Calculated properties

formula & space group & case & method & remark & net magnetic moment μ [μB/atom] & observed \\
\hline
RhCoAl2 & P4/mmm & - & r²SCAN & - & 0.1 & - \\
Ni2Pd & P-3m1 & - & PBE & - & 0.6 & - \\
CoPd2Ni & P-6m2 & - & r²SCAN & - & 0.9 & - \\
L11 CoPt & R-3m & (11-20) surface, 8.0 Å film & PBEsol & - & 1.1 & - \\
MnKCsH6 & F-43m & - & PBE & - & 0.3 & - \\
MnFeNi2 & I-4m2 & (100) surface, 7.0 Å film & PBE & not the ground state & 1.9 & - \\
FeTe2 & - & (010) film, about 9 Å thick, with S for the outermost Te & LDA & - & 0.0 & - \\
CoFe3(010) & Cmmm & 4.0 Å thick film & PBEsol & - & 2.5 & - \\
FeCo & - & (100) slab, ~8 Å thick, outermost Fe replaced by Pt & r²SCAN & - & 2.0 & - \\
SnVS3Se & P2_1/m & - & PBE & - & 0.1 & - \\
Fe2AsI & P4mm & - & PBE+D3(BJ) & - & 1.2 & - \\
bcc Fe & Im-3m & - & revPBE & - & 2.2 & saturation moment per atom = 2.22 μB (magnetization) \\
MnNiP & Pnma & (010) surface, 6.9 Å film & PBE & - & 0.8 & - \\
GdN(001) & Fm-3m & 12.2 Å thick film & LDA & - & 3.5 & - \\
MnCrTe2(110) & P4/mmm & 8.6 Å thick film & PBE & - & 2.2 & - \\
ScGdSi2(010) & Amm2 & 8.3 Å thick film & r²SCAN & - & 2.1 & - \\
Fe3Ni4 & C2/m & (001) surface, 17.4 Å film & PBE & - & 1.5 & - \\
AlZnMn2(110) & P4/mmm & 3.8 Å thick film & PBE & - & 1.7 & - \\
Fe3C & - & (100) film, about 8 Å thick, with Co for the outermost Fe & r²SCAN & - & 1.7 & - \\
Ge2MoSiO6 & - & nanosheet & PBEsol & - & 0.2 & - \\
W3Mn & Fm-3m & - & PBEsol & doubtful & 0.2 & - \\
TiZrMoHfO8 & P2 & - & PBEsol & - & 0.2 & - \\
NiCoMn2(110) & P4/mmm & 6.1 Å thick film & LDA & - & 2.1 & - \\
CrAsS4 & - & nanosheet & HSE06 & not the ground state & 0.5 & - \\